DFT results

trigonal La3CuAl3Si2 in No. 157, In substituting for Si, 1 in every 6 substituted; PBEsol; density of states within about 0.4 eV of the Fermi level: 0.492 states/eV per atom
orthorhombic KSc2F7 in No. 65, Ti substituting for Sc, 25% Ti substitution; MS0; net spin moment of the cell: 1 μB; largest spin moment on one atom: 0.925 μB
tetragonal yttrium orthoniobate in No. 88, Te substituting for Nb, 10% Te substitution; B3LYP; calculated widest gap near the Fermi level: 2.195 eV; calculated gap between filled and empty levels: 1.921 eV; net spin moment of the cell: 1 μB; largest spin moment on one atom: 0.167 μB [lab value: undoped YNbO4 (monoclinic fergusonite, C2/c): band gap = 4.56 eV (powder, 300 K, diffuse reflectance)]
triclinic Sr9LaPd4In2 in No. 1, dopants close together; r2SCAN; density of states within about 0.4 eV of the Fermi level: 0.590 states/eV per atom
hexagonal Ni2Cu3Al3 in No. 189, neutral C interstitial, supercell of 24 atoms; PBEsol; density of states within about 0.4 eV of the Fermi level: 0.360 states/eV per atom
monoclinic Ga3Al2As5 in No. 8, In substituting for Ga (site 2 of 2), 1 in every 9 substituted; r2SCAN; calculated widest gap near the Fermi level: 1.433 eV; calculated gap between filled and empty levels: 1.433 eV [lab value: Al0.40Ga0.60As (alloy, F-43m): band gap = 1.92 eV (film, 296 K, band-edge photoluminescence peak energy, composition by AES)]
tetragonal AgCuAl2S4 in No. 121; PBEsol; bulk modulus: 84 GPa
caesium bismuth bromide perovskite, Te substituting for Br (next to 2 Bi), 1 in every 18 substituted; r2SCAN; net spin moment of the cell: 1 μB; largest spin moment on one atom: 0.461 μB